{"compound": "bcc Fe", "space_group": "Im-3m", "method": "optB86b-vdW", "volume [Å³ per atom]": 11, "measured": "volume 11.73 Å³/atom (diffraction)"}
{"compound": "NaCl-type YbSe", "method": "r2SCAN", "volume [Å³ per atom]": 25, "measured": "volume 22.67 Å³/atom (diffraction)"}